Simulation summary

[MACE-MPA-0+D3(BJ) (machine-learned potential)] ordered Zr0.5Ti0.5O2 (I-4m2, no. 119), (001)-plane biaxial strain: -1%: frequency of the lowest Γ-point optical mode (negative values denote imaginary frequencies) = -110.4 cm^-1
[PET-OMAD-S (machine-learned potential)] Ag2SbPS4 (C2/m, no. 12): frequency of the lowest Γ-point optical mode (negative values denote imaginary frequencies) = -214.3 cm^-1
[PET-OMat-S (machine-learned potential)] CaMg4Yb (P-6m2, no. 187): frequency of the lowest Γ-point optical mode (negative values denote imaginary frequencies) = 56.51 cm^-1
[SevenNet-0 (machine-learned potential)] CuLaC2O6 (R-3, no. 148): frequency of the lowest Γ-point optical mode (negative values denote imaginary frequencies) = -29.02 cm^-1
[DFT-PBE] Li2SnTeO6 (R3, no. 146): frequency of the lowest Γ-point optical mode (negative values denote imaginary frequencies) = 181.1 cm^-1, average high-frequency dielectric constant = 4.437, n_avg (long-wavelength limit, mean over directions) = 2.106
[DFT (LDA)] In2AlAs2Sb (Imm2, no. 44), uniaxial [001] strain of -2%: frequency of the lowest Γ-point optical mode (negative values denote imaginary frequencies) = 45.83 cm^-1
[DFT (LDA)] AlB2-type HfB2 (P6/mmm), +2.4% biaxial strain in the (0001) plane: frequency of the lowest Γ-point optical mode (negative values denote imaginary frequencies) = 450.4 cm^-1
[PET-OMat-S (machine-learned potential)] MgGeN2 (magnesium germanium nitride) (P3m1, no. 156), at 6 gigapascals: frequency of the lowest Γ-point optical mode (negative values denote imaginary frequencies) = 141.0 cm^-1
[DFT-PBEsol] alpha-Sn (Fd-3m), -1.5% biaxial strain in the (001) plane: frequency of the lowest Γ-point optical mode (negative values denote imaginary frequencies) = 185.2 cm^-1
[DFT-PBEsol] AuH (P63mc, no. 186): frequency of the lowest Γ-point optical mode (negative values denote imaginary frequencies) = 15.79 cm^-1
[DFT-PBEsol] β-silicon nitride, (11-20)-plane biaxial strain: +1.6%: frequency of the lowest Γ-point optical mode (negative values denote imaginary frequencies) = 171.0 cm^-1, average high-frequency dielectric constant = 4.356 [experiment: unstrained Si3N4 (P63/m): electronic permittivity 4]
[DFT-PBEsol] rock-salt tantalum monocarbide (Fm-3m, no. 225), uniaxial [001] strain of +1.5%: frequency of the lowest Γ-point optical mode (negative values denote imaginary frequencies) = 511.6 cm^-1